First-principles data

With PBE0, we obtain for Al on Ga's site next to C on O's site in beta-Ga2O3 (C2/m) (remark: Al_Ga–C_O(+4) has rearranged away from the named sites; Al_Ga–C_O(+2) has rearranged away from the named sites; the host may rearrange around Al_Ga–C_O(+2)) a (4+/2+) defect level above the top of the valence band of 2.70 eV.
With DFT-HSE06, we obtain for the (331) face of cubic OsSr2H6 (Fm-3m, #225) (top layer 2 H, then SrH, from the bulk band edges) a VBM depth below vacuum of 4.68 eV.
With DFT-HSE06, we obtain for the (100) face of cubic Ga4As3P (P-43m, #215) (top layer half a plane of Ga, then 2 As, from the bulk band edges) a CBM depth below vacuum of 3.30 eV.
Calculations on Li on the Mg site (Li_Mg) in rhombohedral Mg4TeSe3 (R3m, #160) (3a position (0, 0, 0.75), optimal growth conditions for forming this defect) with r2SCAN+rVV10 with HSE06 band edges (remark: further charges may be stable) yield an E_f(q = -1, EF = E_VBM) of 1.47 eV.
With DFT-r2SCAN, we obtain for the (011) face of orthorhombic AlLiK2P2 (Ibam, #72) (top layer P, then K, from the bulk band edges) a CBM depth below vacuum of 1.60 eV.
With DFT-r2SCAN, we obtain for monoclinic Ag2SeO3 (P21/c, #14) an average volume per atom of 14.5 Å^3/atom. In the lab, it shows a volume of 14.53 Å³/atom (diffraction).
Calculations on a defect pair of C on the Si site and Mg on the Si site (C_Si–Mg_Si) in β-Si3N4 with PBE0 yield a binding energy (energy released on pairing) for (C_Si–Mg_Si)⁰ formed from C_Si⁰ + Mg_Si⁰ of 2.76 eV, a binding energy (energy released on pairing) for (C_Si–Mg_Si)⁻ formed from C_Si⁰ + Mg_Si⁻ of 1.24 eV and a binding energy (energy released on pairing) for (C_Si–Mg_Si)²⁻ formed from C_Si⁰ + Mg_Si²⁻ of 0.46 eV.
With DFT-r2SCAN, we obtain for the (100) face of triclinic W2Ag2O7 (P-1, #2) (top layer O, then O and O, from the bulk band edges) a VBM depth below vacuum of 6.57 eV.